DFT results

CsZnAs [P-6m2] / DFT-HSE06 / theoretical bandgap 1.1 eV
HfTiW [Imma] / DFT-HSE06 / theoretical bandgap 0.0 eV
SnGeS₃ [R-3] / evGW@r2SCAN / theoretical bandgap 1.0 eV [measured: SnGeS3 (P21/c): band gap 2.23 eV]
Ba₂Nb₂O₇ [C2/m], +3% [010] uniaxial strain, lateral dimensions fixed / evGW0@r2SCAN / theoretical bandgap 6.0 eV
Y2TeSeF2 [C2/m], -0.5% biaxial strain in the (010) plane / DD-RSH-CAM / theoretical bandgap 2.0 eV
Ca2CoPtN2 [Pmmm] / DFT-PBEsol / theoretical bandgap 0.0 eV
Y2Ir3Cu [R-3m] / DFT-PBEsol / theoretical bandgap 0.0 eV
Ca₂MoO₅ [C2], at 6 gigapascals / DFT-HSE06 / theoretical bandgap 4.5 eV